First-principles data

1. ScSiTe3 in P-31m: rVV10 volume 31 Å³/atom
2. tetragonal AlFeLa₂O₆ in I4/m, +1.5% biaxial strain in the (001) plane: SevenNet-0 (machine-learned potential) (remark: not the ground state) volume 12 Å³/atom
3. tetragonal PtMo₂Ti₃ in P4/mmm: DFT-PBEsol volume 15 Å³/atom
4. tetragonal Ga₂AgLiS₄ in I-42m, +2.4% biaxial strain in the (001) plane: DFT-PBEsol volume 21 Å³/atom
5. orthorhombic TaTi₂Si₃ in Pmmm: MACE-MPA-0 (machine-learned potential) volume 15 Å³/atom
6. tetragonal SnAg₂Ca in P4/mmm: PET-OMat-S (machine-learned potential) volume 23 Å³/atom
7. cubic AlNiGe in F-43m, at 8 GPa: N12 volume 14 Å³/atom
8. rhombohedral Ca₄N₂HI in R-3m: optB88-vdW volume 19 Å³/atom
9. rhombohedral SnZn₂SiO₆ in R3: DFT-r2SCAN volume 10 Å³/atom
10. orthorhombic Ga₅InNPSb₄ in Pmm2: PET-OMat-S (machine-learned potential) volume 25 Å³/atom
11. triclinic Al₂Sr₂Si₂P₅N in P1: DFT-r2SCAN volume 21 Å³/atom
12. orthorhombic copper(I) chromite (CuCrO₂) in Cmcm: DFT-r2SCAN volume 11 Å³/atom [measured: CuCrO2 (R-3m): volume = 10.91 Å³/atom (diffraction)]
13. tetragonal Hf₂Ge in I4/mcm, -2% biaxial strain in the (001) plane: DFT-HSE06 volume 19 Å³/atom
14. tetragonal Cu₃Co₄Ti in I4/mmm: SOGGA volume 11 Å³/atom
15. tetragonal CuCaGeH in P4/nmm: BEEF-vdW volume 16 Å³/atom
16. tetragonal AuPtAg₂Ba in I4mm: DFT-r2SCAN volume 23 Å³/atom
17. monoclinic ZnAg₂SiO₄ in Pc, -1% uniaxial strain along [001]: HSE12 volume 13 Å³/atom [measured: unstrained ZnAg2SiO4 (Pc): volume = 12.98 Å³/atom (diffraction)]
18. tetragonal Cd₂GeSiSb₄ in I-4, at 3 GPa: PET-OMat-S (machine-learned potential) volume 30 Å³/atom
19. tetragonal CuNiZr in I4mm: DFT-HSE06 volume 15 Å³/atom
20. rhombohedral AlSc₅YN₇ in R3m, -3% uniaxial strain along [1-100]: DFT-r2SCAN volume 11 Å³/atom
21. tetragonal ZnAgMg in I4mm: DFT-PBEsol volume 17 Å³/atom
22. W3Ti in Pm-3n: MACE-MPA-0 (machine-learned potential) volume 16 Å³/atom
23. trigonal HfSSe in P3m1: optB88-vdW volume 24 Å³/atom
24. trigonal GeSi₄C₅ in P3m1: DFT-PBEsol volume 11 Å³/atom
25. zincblende cadmium monosulfide in F-43m: Stillinger-Weber (force field) volume 25 Å³/atom [measured: volume = 24.81 Å³/atom (diffraction)]
26. tetragonal Ni₂HfP₂ in I4/mmm: MACE-MPA-0 (machine-learned potential) volume 13 Å³/atom
27. tetragonal AlGaZnTa in I-4m2: DFT-HSE06 volume 16 Å³/atom
28. cubic IrRbAgKH₆ in F-43m: DFT-PBEsol volume 13 Å³/atom
29. Ta6O in C2/m: DFT-HSE06 volume 16 Å³/atom
30. monoclinic ZrMg₂SO₃ in Cm: MACE-MPA-0 (machine-learned potential) volume 15 Å³/atom
31. tetragonal IrZn₃ in I4/mmm: DFT-r2SCAN volume 14 Å³/atom
32. orthorhombic SnHfS₄ in Pnc2: DFT-r2SCAN volume 22 Å³/atom